Simulation summary

antiperovskite RhFe3N (Pm-3m, cubic) was studied in GGA-PBE, where its formation energy equals -0.07 eV atom⁻¹.

Co3Mn (P63/mmc, hexagonal) was studied in r²SCAN, where its mean atomic volume equals 11.5 A^3/atom.

In the lab, AlTlO2 (R-3m) shows a volume of 14.90 Å³/atom (diffraction). AlTlO2 (R32, rhombohedral) was studied in r²SCAN, where its mean atomic volume equals 14.8 A^3/atom.

Experiment gives HgSO4 (Pmn21) a formation enthalpy of -704.17 kJ/mol (298 K). Within r²SCAN, HgSO4 (Pmn21) is found to have a formation energy of -1.14 eV atom⁻¹.

Within r²SCAN, TcSc2O5 (C2/m, monoclinic) is found to have a D_calc of 4.85 g/cm^3, an energy above the convex hull of competing phases of 10 meV atom⁻¹ and a cohesive energy of 6.59 eV atom⁻¹.

As measured, Ru2HoSi2 (I4/mmm) has a volume of 16.37 Å³/atom (diffraction). Ru2HoSi2 (I4/mmm, tetragonal) was studied in r²SCAN, where its mean atomic volume equals 16.4 A^3/atom.

CoMn3 (Immm, orthorhombic) was studied in r²SCAN, where its bulk modulus B_0 equals 113 GPa.

MnAgO2 (C2/m, monoclinic) was studied in GGA-PBE, where its D_calc equals 6.29 g/cm^3, its energy above the convex hull of competing phases equals 143 meV atom⁻¹ and its cohesive energy equals 4.28 eV atom⁻¹.

Within GGA-PBEsol, InAgTl4Te4 (I222, orthorhombic) is found to have a magnetization M of 0.00 μB/atom.

LaRuAsO (P4/nmm) was studied in r²SCAN, where its D_calc equals 7.54 g/cm^3, its energy above the convex hull of competing phases equals -143 meV atom⁻¹ and its D(E_F) equals 0.22 per eV per atom.

Within r²SCAN, Th6Ni5Bi5Sb3 (P1) is found to have a formation energy of -0.83 eV atom⁻¹.

Ir2CrTiB2 (P-62m, hexagonal) was studied in r²SCAN, where its bulk modulus B_0 equals 268 GPa.